[GGA-PBEsol] TiCoPtAl (I-4m2): c33 = 299.6 GPa, c44 = 90.87 GPa, ν_VRH = 0.332, vL (polycrystal) = 5.506 km s⁻¹, vt (polycrystal) = 2.759 km s⁻¹, θD from the mean sound velocity = 388.0 K
[HSE] TaMoInC (P-6m2): c33 = 294.1 GPa, c44 = 107.3 GPa, ν_VRH = 0.271, vL (polycrystal) = 5.283 km s⁻¹, vt (polycrystal) = 2.962 km s⁻¹, θD from the mean sound velocity = 397.7 K
[HSE] Sc2GeO (P63/mmc): c33 = 248.3 GPa, c44 = 94.88 GPa, ν_VRH = 0.236, vL (polycrystal) = 6.900 km s⁻¹, vt (polycrystal) = 4.053 km s⁻¹, θD from the mean sound velocity = 543.6 K
[GGA-PBEsol] Sc2ZrCu3 (P4/mmm): c33 = 147.2 GPa, c44 = 49.08 GPa, direction-averaged ωp = 4.365 eV, in-plane Drude plasma frequency = 4.566 eV, Drude plasma frequency for light polarized along c = 3.933 eV, ρ × λ (directional average) = 9.792 10⁻¹⁶ Ω m²
[GGA-PBEsol] NaAgMgSnS4 (I-4): c33 = 68.16 GPa, c44 = 15.89 GPa, ν_VRH = 0.377
[r²SCAN] Ca2CoPtN (P4/mmm): c33 = 349.7 GPa, c44 = 34.84 GPa, direction-averaged ωp = 3.857 eV, in-plane Drude plasma frequency = 1.739 eV, Drude plasma frequency for light polarized along c = 6.212 eV, ρ × λ (directional average) = 18.35 10⁻¹⁶ Ω m²
[GGA-PBEsol] MoV2C2 (R-3m): c33 = 432.9 GPa, c44 = 112.3 GPa, direction-averaged ωp = 5.511 eV, in-plane Drude plasma frequency = 5.367 eV, Drude plasma frequency for light polarized along c = 5.790 eV, ρ × λ (directional average) = 6.562 10⁻¹⁶ Ω m²
[GGA-PBEsol] Nb4ZnSnC2 (P-6m2): c33 = 260.2 GPa, c44 = 103.9 GPa, ν_VRH = 0.264, vL (polycrystal) = 6.116 km s⁻¹, vt (polycrystal) = 3.463 km s⁻¹, θD from the mean sound velocity = 466.2 K
[GGA-PBEsol] KBaSeCl (P4/mmm): c33 = 63.27 GPa, c44 = 10.02 GPa, ν_VRH = 0.266, vL (polycrystal) = 3.766 km s⁻¹, vt (polycrystal) = 2.125 km s⁻¹, θD from the mean sound velocity = 218.9 K
[rev-vdW-DF2] InLaPt2Al2 (P-3m1): c33 = 116.6 GPa, c44 = 39.93 GPa, ν_VRH = 0.334, vL (polycrystal) = 4.079 km s⁻¹, vt (polycrystal) = 2.039 km s⁻¹, θD from the mean sound velocity = 249.5 K
[HSE] Ni2GeSb (P-6m2): c33 = 175.5 GPa, c44 = 89.32 GPa, ν_VRH = 0.319, vL (polycrystal) = 5.032 km s⁻¹, vt (polycrystal) = 2.592 km s⁻¹, θD from the mean sound velocity = 347.8 K
[GGA-PBEsol] sellaite (magnesium difluoride): c33 = 201.4 GPa, c44 = 53.04 GPa, ν_VRH = 0.281, vL (polycrystal) = 7.344 km s⁻¹, vt (polycrystal) = 4.051 km s⁻¹, θD from the mean sound velocity = 606.2 K; vs observed: C33 = 204.9 GPa (single crystal, 300 K), C44 = 55.2 GPa (single crystal, 298 K, ultrasonic pulse), Poisson's ratio = 0.272 (rutile, single crystal, 293 K, Hill average from single-crystal constants, ultrasonic pulse), longitudinal speed of sound = 7.4 km/s (rutile, polycrystal), transverse speed of sound = 4.14 km/s (rutile, polycrystal), Debye temperature = 535 K (tetragonal, single crystal)
[GGA-PBEsol] Mg2Pd3Zn (P4/mmm): c33 = 141.8 GPa, c44 = 73.59 GPa, direction-averaged ωp = 6.553 eV, in-plane Drude plasma frequency = 6.054 eV, Drude plasma frequency for light polarized along c = 7.449 eV, ρ × λ (directional average) = 12.45 10⁻¹⁶ Ω m²
[GGA-PBEsol] Ti2W3C2N3 (P-6m2): c33 = 773.8 GPa, c44 = 152.4 GPa, ν_VRH = 0.260, vL (polycrystal) = 7.094 km s⁻¹, vt (polycrystal) = 4.040 km s⁻¹, θD from the mean sound velocity = 619.7 K
[GGA-PBEsol] BaLaZr2O5 (P4/mmm): c33 = 190.3 GPa, c44 = 54.11 GPa, ν_VRH = 0.280, vL (polycrystal) = 6.097 km s⁻¹, vt (polycrystal) = 3.368 km s⁻¹, θD from the mean sound velocity = 452.7 K
[GGA-PBEsol] TiTaAlN (P-6m2): c33 = 338.1 GPa, c44 = 141.9 GPa, ν_VRH = 0.245, vL (polycrystal) = 6.401 km s⁻¹, vt (polycrystal) = 3.721 km s⁻¹, θD from the mean sound velocity = 519.0 K